Calculations on HfZr (P-6m2) (at 3 GPa) with DFT-PBE (remark: without LO-TO splitting) yield a top optical phonon of 138 cm⁻¹.

With DFT (LDA), we obtain for Ni₉Sn₂Sb (I4/mmm) (remark: doubtful: it includes the strain energy of another functional's geometry) an energy of formation of -0.08 eV per atom.

With DFT-PBE, we obtain for La₇Fe₂Pb (P4/mbm) a volume of 30.3 Å³ per atom.

Calculations on Ba₂ZrTiO₆ (Fm3̄m) (-0.5% strain applied along the [110] axis) with DFT (LDA) yield a mean electron mass of 0.57 electron masses.

Calculations on cubic perovskite CsCaF₃ with DFT-r2SCAN yield a shear modulus (Hill average) of 30.87 GPa, a Young's modulus (Hill average) of 78.20 GPa, an elastic constant C11 of 113.6 GPa, an elastic constant C12 of 26.94 GPa and an elastic constant C44 of 24.55 GPa. Measurements on it find a shear modulus of 30.6 GPa (Voigt average of measured elastic constants), a C11 of 102 GPa, a C12 of 25.3 GPa and a C44 of 25.5 GPa.

With MACE-MPA-0 (machine-learned potential), we obtain for MnZnAl₄Te₈ (C2) (-1% (001) biaxial strain) a volume of 31.7 Å³ per atom.

With PET-OMat-S (machine-learned potential), we obtain for SrTiO₃ (P6₃/mmc) a volume of 12.7 Å³ per atom. In the lab, SrTiO3 (Pm-3m) shows a volume of 11.91 Å³/atom (diffraction).

With DFT (LDA), we obtain for Hf₃ZrSe₈ (C2/m) (P3̄m1-type ordering) (remark: doubtful: it includes the strain energy of another functional's geometry) an energy relative to the C2/m order of 0.096 meV/atom.

Calculations on a sheet of MoWS4 (+1.5% biaxial strain in its plane) with DFT (LDA) yield a calculated band gap of 1.57 eV.

With DFT-PBE, we obtain for tetragonal SiS₂ (keeping the GeS₂ lattice) a calculated smallest direct gap of 3.220 eV.

Calculations on TiSiGe (C2/m) with DFT-PBEsol yield a lattice constant a of 13.74 Å, a lattice constant b of 3.582 Å, a lattice constant c of 7.239 Å, a density of 5.542 g/cm³, a mean distance to the nearest neighbour of 2.514 Å and a β of the conventional cell of 90.01 °.

With DFT-PBE, we obtain for HfZrNbN3 (P3m1) (+1% biaxial strain in the (0001) plane) a volume of 11.7 Å³ per atom.

Calculations on Al₂PAs (R3m) with GFN1-xTB (tight binding) yield a volume of 21.5 Å³ per atom.

Calculations on GaAl₂PAs₂ (P3m1) with DFT-PBE yield a calculated band gap of 1.33 eV.

With DFT-PBEsol, we obtain for TaW₂Mo (P2/m) (+1% strain applied along the [010] axis) a lattice constant a of 2.747 Å, a lattice constant b of 4.532 Å, a lattice constant c of 5.235 Å, a density of 16.70 g/cm³, a mean distance to the nearest neighbour of 2.727 Å and a shortest distance from Mo to its first shell of neighbours of 2.728 Å.

Calculations on Cd₂SSe (Cm) with Stillinger-Weber (force field) yield an energy relative to the Pm order of 1.975 meV/atom.

With rev-vdW-DF2, we obtain for zinc-blende WC a volume of 12.8 Å³ per atom. In the lab, WC (P-6m2) shows a volume of 10.38 Å³/atom (300 K, diffraction).

With PBE0, we obtain for delafossite ScCuO₂ (R3̄m) (-1.2% strain applied along the [0001] axis) a calculated smallest direct gap of 4.506 eV. When unstrained ScCuO2 (3-layer polytype, R-3m) is measured, the optical gap is 3.88 eV (powder, UV-vis absorption spectra).

With DFT-PBEsol, we obtain for CoNiSi₂ (P4/mmm) (-3.6% (100) biaxial strain) (remark: without LO-TO splitting) a top optical phonon of 410 cm⁻¹.

With PBE+D3(BJ), we obtain for As₂Se₃ (C2/m) a volume of 22.9 Å³ per atom. Experiment gives it a volume of 23.13 Å³/atom (diffraction).

Calculations on In5Al3P8 (R3m) (R3m order with 25% unlike pairs) with DFT-PBEsol yield a volume of 23.5 Å³ per atom.

With PBE+D3(BJ), we obtain for BiPTe₂ (P3m1) (remark: without LO-TO splitting) a top optical phonon of 254 cm⁻¹.

With DFT-PBEsol, we obtain for MgLaLuO₄ (I4mm) (pressurized to 3 GPa) a volume of 12.2 Å³ per atom.

Calculations on PdNi (R-3m) (on the lattice of CoNi) with DFT (LDA) yield a net moment of 0.43 μB per atom.

With PET-OMat-S (machine-learned potential), we obtain for a 2D form of Ge₂SSe (remark: doubtful: it relaxed to a cell whose proportions differ from the given one's by over 8%) an energy of formation of -0.22 eV per atom.

With PBE+D3(BJ), we obtain for Ti4Se5Te3 (Pm) a volume of 23.1 Å³ per atom.

Calculations on Ba₃HfO₅ (I4/mcm) with DFT (LDA) yield an energy of formation of -3.19 eV per atom.

With DFT-PBEsol, we obtain for CoFe (P2₁/m) an energy of formation of 0.01 eV per atom.

Calculations on Cs2PbHgBr6 (P4/mmm) with PET-OMat-S (machine-learned potential) (remark: without LO-TO splitting) yield a top optical phonon of 135 cm⁻¹.

Calculations on LaLuO₃ (P3m1) with MACE-MPA-0+D3(BJ) (machine-learned potential) yield an elastic constant C11 of 181.8 GPa, an elastic constant C12 of 159.7 GPa, an elastic constant C13 of 85.83 GPa, an elastic constant C33 of 169.9 GPa and an elastic constant C44 of 60.09 GPa.

Calculations on MnFeNi2 (Pmmm) with DFT-PBEsol yield an energy of formation of -0.04 eV per atom.

With DFT-PBEsol, we obtain for cubic CsSnBr₃ (+2.4% (111) biaxial strain) a lattice constant a of 5.788 Å, a density of 4.215 g/cm³, a mean distance to the nearest neighbour of 3.119 Å, a shortest distance from Br to its first shell of neighbours of 2.894 Å, a longest distance from Br to its first shell of neighbours of 2.894 Å and a strain normal to the (111) plane of -3.041 %. In experiments on unstrained CsSnBr3 (Pm-3m), a = 5.804 Å (powder, 300 K).